First-principles data

At the LDA level, TiGe [#62] shows a bulk modulus of 148 GPa.

According to r²SCAN, ScTiAs [#129] has a bulk modulus of 114 GPa.

At the r2SCAN+rVV10 level, RbPt$_{2}$Se$_{3}$ [#166] shows a bulk modulus of 34 GPa.

According to r2SCAN+rVV10, CoGa2S4 [I-4] has a bulk modulus of 53 GPa.

According to r2SCAN+rVV10, Cs$_{2}$Sr$_{2}$(CO$_{3}$)$_{3}$ [#199] has a bulk modulus of 49 GPa.

At the r²SCAN level, BiCd$_{2}$O$_{2}$(AsO$_{4}$) [#36] shows a bulk modulus of 69 GPa.

At the r2SCAN+U level, BeNi$_{7}$Al$_{16}$O$_{32}$ [#8] shows a bulk modulus of 210 GPa.

According to r²SCAN, Ni$_{9}$Pt$_{2}$Sb [#164] has a bulk modulus of 202 GPa.

According to r²SCAN, Li$_{4}$Fe$_{3}$Ti$_{3}$Nb$_{2}$O$_{16}$ [#1] has a bulk modulus of 124 GPa.

According to r2SCAN+U+rVV10, krautite MnHAsO$_{4}$·H$_{2}$O has a bulk modulus of 48 GPa.

According to r2SCAN+rVV10, Ba$_{2}$NiWO$_{6}$ [#225] has a bulk modulus of 152 GPa.

At the r2SCAN+U+rVV10 level, Ag$_{2}$MoO$_{4}$ [#227] shows a bulk modulus of 92 GPa.

At the r²SCAN level, Li$_{3}$In$_{2}$ [#166] shows a bulk modulus of 34 GPa.

Experiment gives SrFeO3 (Pm-3m) a bulk modulus of 146 GPa. According to r²SCAN, perovskite SrFeO$_{3}$ has a bulk modulus of 156 GPa.

According to r²SCAN, Bi$_{12}$In$_{3}$CrO$_{28}$ [#1] has a bulk modulus of 75 GPa.

According to r²SCAN, HfTi$_{2}$N [#12] has a bulk modulus of 154 GPa.

According to r2SCAN+D4, Bi(TeO$_{3}$)I [#14] has a bulk modulus of 26 GPa.

At the r²SCAN level, Mo$_{3}$Al$_{2}$Si$_{4}$ [#5] shows a bulk modulus of 200 GPa.

At the r²SCAN level, half-Heusler ThRhSb shows a bulk modulus of 120 GPa.

At the r2SCAN+rVV10 level, KSO2Br [Pmmn] shows a bulk modulus of 16 GPa.

At the r2SCAN+rVV10 level, Sr$_{2}$Ca$_{2}$Mg [#139] shows a bulk modulus of 17 GPa.

At the r²SCAN level, Hf$_{2}$NbC$_{3}$ [#164] shows a bulk modulus of 269 GPa.

At the r2SCAN+rVV10 level, AgIn$_{31}$P$_{32}$ [#215] shows a bulk modulus of 70 GPa.

At the r²SCAN level, CrMn$_{6}$SnN$_{2}$ [#123] shows a bulk modulus of 105 GPa.